r2SCAN predicts that the (011) face of pseudobrookite-type Sc2TiO5 has an E_surf of 1.05 J/m². HSEsol gives SrLaTiN3 (C2/c) a volume of 16.1 Å³ per atom. r²SCAN+rVV10 predicts that ordered GeSe0.5S0.5 (Pmc2_1) has a net spin moment of 0.00 μB per atom. phonons at Γ and the response to a field (r²SCAN+rVV10) predicts that Ba8Au4AsP3 (Pm-3m) (temperature: 600, bands: hse06, carriers: holes, doping: 19) has an AMSET input static dielectric constant ε_0 of 31.1 and an effective phonon energy for polar optical scattering of 24 meV. r2SCAN predicts that SrMg2P2 (P-3m1) has a volume of 23.1 Å³ per atom. r2SCAN predicts that IrPtGa3 (Pnc2) has a formation enthalpy of -0.56 eV per atom. r2SCAN gives MgAgSb (F-43m) a shear elastic modulus of 19 GPa and an E-modulus of 51 GPa. Measurements on MgAgSb (I-4c2) find a Young's modulus of 55 GPa (polycrystal, nanostructure, indentation). r²SCAN+rVV10 predicts that Sr2BiCoTi2O9 (P3c1) has a net spin moment of 0.00 μB per atom.